{"formula": "rhombohedral Cr3WO6", "sg": "R3", "xc": "r²SCAN+U", "volume [Å³/atom]": 10.3}
{"formula": "monoclinic dichlorine trioxide", "sg": "P21", "xc": "r²SCAN+D4", "volume [Å³/atom]": 18.2}
{"formula": "hexagonal EuHgPb", "sg": "P63mc", "xc": "r²SCAN", "largest atomic moment [μB]": 6.92, "magnetisation [T]": 0.00, "size of the spin polarisation at Fermi level [%]": 0.0, "lead of parallel spins over the best other order [meV per magnetic atom]": -1}
{"formula": "monoclinic Lu7Cr5O18", "sg": "P21/m", "xc": "r²SCAN+U", "formation energy [eV/atom]": -3.28}
{"formula": "tetragonal TaNi4P2", "sg": "P42/mnm", "xc": "r²SCAN", "volume [Å³/atom]": 11.5}
{"formula": "wolframite nickel(II) tungstate", "xc": "r²SCAN+U", "magnetic moment [μB/atom]": 0.00}
{"formula": "KCoO2", "sg": "Cmcm", "xc": "r²SCAN+rVV10", "magnetic moment [μB/atom]": 0.00}
{"formula": "rhombohedral ordered MgBr1.5Cl0.5", "sg": "R-3m", "case": "NM calculation", "xc": "r²SCAN+rVV10", "theoretical band gap [eV]": 3.62}
{"formula": "orthorhombic SrNiPd4Ge3", "sg": "Cmcm", "xc": "r²SCAN", "magnetic moment [μB/atom]": 0.00}
{"formula": "rock-salt barium monotelluride", "xc": "r²SCAN+rVV10", "density [g/cm³]": 5.10, "energy above competing phases [meV/atom]": -314, "cohesive energy [eV/atom]": 4.48, "experimental value": "density = 5.13 g/cm³ (298 K), cohesive energy = 707 kJ/mol (heats of formation)"}
{"formula": "Mn10Ir16P3", "sg": "I4/mmm", "xc": "r²SCAN", "density [g/cm³]": 15.42, "energy above competing phases [meV/atom]": 23, "cohesive energy [eV/atom]": 5.84, "states at Fermi level [per eV per atom]": 0.48}
{"formula": "monoclinic CoBC4N4", "sg": "C2/c", "xc": "r²SCAN", "electronic permittivity": 9.06, "lowest optical vibration at Γ [cm⁻¹]": 90, "highest vibration at Γ, with the longitudinal shift [cm⁻¹]": 2259}
{"formula": "KHSO4", "sg": "P21", "case": "start: r²SCAN", "xc": "G0W0@r²SCAN", "least direct gap by G0W0 from r2SCAN [eV]": 9.74, "excess of the least direct gap over the band gap by G0W0 from r2SCAN [eV]": 0.02}
{"formula": "TlAuS2", "sg": "P4bm", "xc": "r²SCAN+rVV10", "formation energy [eV/atom]": -0.23}
{"formula": "tetragonal KPbNbTcO6", "sg": "P4/nmm", "xc": "r²SCAN+rVV10", "density [g/cm³]": 7.01, "energy above competing phases [meV/atom]": -8, "cohesive energy [eV/atom]": 5.66}
{"formula": "trigonal K2CuP", "sg": "P3121", "xc": "HSE", "theoretical least direct gap [eV]": 1.86, "density [g/cm³]": 2.53, "energy above competing phases [meV/atom]": 109}
{"formula": "B2O3", "sg": "P1", "xc": "r²SCAN0", "formation energy [eV/atom]": -2.58, "experimental value": "B2O3 (amorphous): formation enthalpy = -297.6 kcal/mol (298 K, glass)"}
{"formula": "orthorhombic NbI2Cl2", "sg": "Immm", "xc": "r²SCAN+rVV10", "formation energy [eV/atom]": -1.03}
{"formula": "monoclinic LuMn2O5(OH)", "sg": "Cm", "case": "pH: 14", "xc": "derived from a Pourbaix diagram (r²SCAN, with tabulated energies of ions and oxides)", "largest driving force per Mn atom to decompose in water at pH 14 from 0.6 to 1.5 V [eV]": 0.59}
{"formula": "tetragonal argentous oxide", "sg": "I41/amd", "xc": "GGA-PBE", "formation energy [eV/atom]": 0.04, "experimental value": "Ag2O (Pn-3m): formation enthalpy = -31.05 kJ/mol, or -0.1073 eV/atom (298.15 K)"}
{"formula": "Ca3IrO6", "sg": "R-3c", "xc": "r²SCAN", "largest atomic moment [μB]": 1.13, "magnetisation [T]": 0.00, "lead of parallel spins over the best other order [meV per magnetic atom]": -51}
{"formula": "hexagonal TmPdPb", "sg": "P-62m", "xc": "GGA-PBE", "formation energy [eV/atom]": -0.70}
{"formula": "rhombohedral La2GeCl2", "sg": "R-3m", "xc": "r²SCAN+rVV10", "magnetic moment [μB/atom]": 0.00}
{"formula": "anhydrite (CaSO4)", "sg": "Cmcm", "xc": "r²SCAN", "formation energy [eV/atom]": -2.39, "experimental value": "formation enthalpy = -342.76 kcal/mol (anhydrite, insoluble)"}